DFT results

1. Al4N3P in P-43m, No. 215, under biaxial strain of +0.75% in the (001) plane: GGA-PBEsol mean atomic volume 12.7 A^3/atom
2. SnGe2SiO8 in Cmmm, No. 65: GW (G₀W₀@r²SCAN) calculated minimum direct band gap 4.413 eV
3. ordered Hf0.5Ti0.5B2 in Immm, No. 71: r²SCAN+D3(BJ)-ATM+SOC formation energy -1.09 eV atom⁻¹
4. Cd2MnS3 in P63mc, +2% biaxial strain in the (11-20) plane: r²SCAN (remark: not the ground state) calculated E_gap 0.95 eV
5. Cr3Si-type V3Pt, uniaxial strain ∥ [110]: +0.75%: HSE calculated E_gap 0.00 eV [lab value: unstrained V3Pt (Pm-3n): band gap = 0 eV (a metal, no gap)]
6. In2GaAs3 in P3m1, No. 156, in the unit cell of In2GaP3: MACE-MPA-0 (machine-learned potential) (remark: without LO-TO splitting) highest phonon wavenumber at q = 0 (without LO–TO splitting) 280 cm⁻¹
7. MoNb2N3 in Cm, No. 8: GGA-PBEsol lowest zone-centre optic mode frequency (negative when imaginary) 215.6 cm⁻¹, e-ph coupling constant 0.444, 300 K electron mean free path 5.942 nm
8. YScAl2N4 in P2/m, No. 10: mBEEF mean atomic volume 10.6 A^3/atom
9. ordered InSe0.5S0.5 in P2/m, No. 10: GW (G₀W₀@r²SCAN) calculated minimum direct band gap 2.492 eV
10. A15 V3Au in Pm-3n, No. 223, +1.6% (110) biaxial strain, out-of-plane dimension fixed: GGA-PBEsol calculated E_gap 0.00 eV [lab value: unstrained V3Au (A15, Pm-3n): band gap = 0 eV (a metal, no gap)]
11. Ag2WS4 in I-42m, No. 121: RPA@r²SCAN formation energy -0.36 eV atom⁻¹
12. AgCuAl2 in Pmm2: GGA-PBEsol (remark: without LO-TO splitting) highest phonon wavenumber at q = 0 (without LO–TO splitting) 299 cm⁻¹
13. TiVW2N2 in Imm2: HSE density of states within about 0.2 eV of the Fermi energy 0.367 states/eV per atom
14. ordered Cu4Sn0.5Si0.5 in P4/m, No. 83: HSE bulk modulus B_0 124 GPa
15. BaBi2O4 in Cmcm, No. 63: r²SCAN average electron effective mass 0.62 m0
16. HfMoSe3Te in P3m1: HSE calculated E_gap 0.00 eV